compound; symmetry; case; method; remark; result; measured
Hf3GeO8; Immm; -; PET-OMat-S+D3(BJ) (machine-learned potential); -; volume 11.8 Å^3/atom; -
CaSn₂S₃; No. 139; -; PET-OMAD-S (machine-learned potential); -; volume 23.4 Å^3/atom; -
HfIrAuIn; No. 216; -; DFT (PBEsol); -; "electronic DOS in a window of about ±0.2 eV centered on the Fermi energy 0.547 states/eV per atom; mean magnitude of the group velocity on the Fermi surface 5.395 10⁵ m/s; elastic stiffness constant C11 177.0 GPa; elastic stiffness constant C12 180.7 GPa; elastic stiffness constant C44 63.66 GPa; direction-averaged ωp 4.994 eV"; -
Cu₄Zn₂Si₂Se₅S₃; No. 1; -; SG4; -; volume 19.4 Å^3/atom; -
Mn₂CoGa; No. 216; +0.8% biaxial strain parallel to (111); MS-PBEl; -; net magnetic moment μ 2.00 Bohr magnetons per atom; unstrained Mn2CoGa (F-43m): saturation moment per atom = 0.525 μB (5 K, magnetometry)
cadmium metavanadate (CdV₂O₆); No. 38; -; DFT (PBEsol); -; static dielectric constant ε0 13.9; -
SrCaS₂; No. 166; -; r2SCAN meta-GGA; -; conduction-band effective mass 0.42 m0; -
La₂TeH₄; No. 166; -; MACE-MPA-0 (machine-learned potential); -; ΔHf -0.94 eV per atom; -
HfAuMg₂; No. 216; -; vdW-DF3-opt2; doubtful; mean magnitude of the group velocity on the Fermi surface 4.983 10⁵ m/s; -
Sr₂Au; No. 225; -; SevenNet-0 (machine-learned potential); -; minimum optical phonon frequency ω_min at the Γ point (imaginary modes negative) 63.73 cm⁻¹; -
AgIn₃P₂Se₂; No. 115; -; DFT-LDA; without LO-TO splitting; ω_max(Γ) 326 cm⁻¹; -
Cd₃HgS₂Se₂; No. 160; -; optB88-vdW; doubtful: the gap is so narrow that the bands may be crossed or inverted; calculated electronic band gap 0.09 eV; -